In the lab, K2PdO2 (Immm) shows a density of 4.436 g/cm³ (X-ray density, X-ray diffraction) and a = 8.523, b = 6.089, c = 3.119 Å (X-ray diffraction, on the paper's own axes). orthorhombic K$_2$PdO$_2$ (Immm) was studied in r2SCAN meta-GGA, where its volumetric mass density equals 4.453 g cm⁻³, its mean distance to the closest neighbouring atom equals 2.335 Å, its length of lattice vector a equals 3.137 Å, its cell parameter along the b axis equals 6.053 Å, its c-axis lattice parameter equals 8.507 Å and its average distance from the K site to its 17 nearest neighbors equals 3.178 Å.